Measurements on AlP (F-43m) find a band gap of 2.45 eV (300 K). According to DFT-PBE, cubic aluminum phosphide has a calculated band gap of 1.63 eV.

Experimentally, CaCrO4 (I41/amd) has a volume of 13.89 Å³/atom (diffraction). According to r2SCAN+rVV10, CaCrO4 (calcium chromate) (I4_1/amd) has a volume of 13.4 Å3/atom.

At the DFT-PBE level, a (11-20)-oriented CoCu surface (P-6m2) (t_film = 4.9 Å) shows a calculated band gap of 0.00 eV.

According to DFT-r2SCAN, a (101)-oriented ThCr2Si2-type BaRu2As2 surface (t_film = 7.9 Å) has an electron work function of 4.17 eV.

According to optB88-vdW, Ti2Cl3IBr2 (Pm) has a maximum site-projected spin moment of 0.000 Bohr magnetons and a mixing energy relative to Ti2Cl3I3 and Ti2Cl3Br3 in the Pm structure of 1.777 meV per atom.

At the DFT-PBE level, a (010) slab of TiSi (titanium monosilicide) (thickness ≈ 9 Å, Cu substituted for the outermost Si) shows a N(E) within ~0.2 eV of EF of 0.967 states/eV per atom.

According to DFT-PBEsol, TiTaRu4Al2 (R-3m) (remark: without LO-TO splitting) has an ω_max(Γ) of 324 cm^-1.

At the DFT-PBE level, Al substituting for Si (Al_Si) in HfZr2SiO8 (I-4) (1-in-4 replacement) (remark: doubtful: it includes the strain energy of another functional's geometry) shows a substitution energy of 1.99 eV.

At the PBE+D3 level, Al3InSb2Bi2 (Fmm2) (remark: doubtful: it includes the strain energy of another functional's geometry) shows a mixing energy relative to In2SbBi and Al2SbBi in the P4mm structure of 22.09 meV per atom.

According to DFT-PBEsol, a (010)-oriented HfTiSi2 surface (Pmc2_1) (t_film = 10.2 Å) has a N(E) within ~0.2 eV of EF of 0.688 states/eV per atom.

At the PET-OMat-S (machine-learned potential) level, the neutral Ta vacancy (V_Ta) in TaMo2CrN4 (P-6m2) (32-atom cell, chemical potentials of the pure elements) shows an energy of formation of 2.71 eV.

At the rigid-ion Morse (force field) level, Al4GeO8 (C2/m) shows a bulk elastic modulus of 201 GPa.